DFT results

Cu6Zn7Al4Se16 (P1)
functional: r2SCAN meta-GGA
cell volume per atom: 22 Å³/atom

La2Pt2O5 (P42/m)
functional: r2SCAN meta-GGA
formation energy per atom: -2.4 eV/atom

(1 1 2)-oriented CoCuBe2 surface (P4/mmm)
functional: r2SCAN meta-GGA
surface energy σ: 2.6 J/m²

(0001)-oriented LiZnCl3 surface (R-3)
functional: r2SCAN meta-GGA
IP: 8.4 eV

CsAlTe2 (C2/c), substitutional beryllium impurity at the aluminum site
functional: r2SCAN+rVV10, against HSE06's band edges
EA − EV: 0.88 eV
trap depth of the deepest defect level, relative to the nearest band edge: 0.88 eV

Ti10O19 (C2/m)
functional: DFT (PBEsol)
B0: 182 GPa

HfW4Te8 (F-43m)
functional: r2SCAN+rVV10
net magnetization: 0.0 μB/atom

Be2C (diberyllium carbide) (Fm-3m)
functional: r2SCAN+rVV10
cell volume per atom: 7 Å³/atom
expt.: volume = 6.77 Å³/atom (diffraction)

KCu3Ni3Sc(P2O7)4 (P1)
functional: r2SCAN+U
cell volume per atom: 11 Å³/atom

Ca8PbCu7F32 (Cmmm)
functional: DFT (PBEsol)
formation energy per atom: -2.8 eV/atom

GeS (germanium(II) sulfide) (P3m1)
functional: r2SCAN+rVV10
calculated minimum direct energy gap: 1.17 eV
calculated Eg (with SOC): 0.16 eV
expt.: GeS (Pnma): smallest direct gap = 1.6 eV (single crystal, room-temperature absorption), band gap = 1.65 eV

Y4Sc3S8 (I4/mmm)
functional: r2SCAN meta-GGA
shear modulus: 55 GPa
elastic modulus (E): 137 GPa